Q: What does DFT-HSE06 give for CrB-type YGe (-1.6% (001) biaxial strain)?
A: The theoretical bandgap energy is 0.00 eV.
When unstrained YGe (Cmcm) is measured, the band gap is 0 eV (metallic, no gap).

Q: What does MVS give for NaCaAt3 (P6_3/mmc) (at 2 gigapascals)?
A: The theoretical bandgap energy is 2.88 eV.

Q: What does evGW0@r2SCAN give for orthorhombic LaScO3 (Pnma) (+2.4% uniaxial strain along [010], other dimensions held)?
A: The theoretical bandgap energy is 7.08 eV.
In the lab, unstrained LaScO3 (Pnma) shows a band gap of 6.0 eV (onset of optical conductivity).

Task: estimate the HSEsol result for Sc6In2O (Fm-3m).
Answer: theoretical bandgap energy 0.00 eV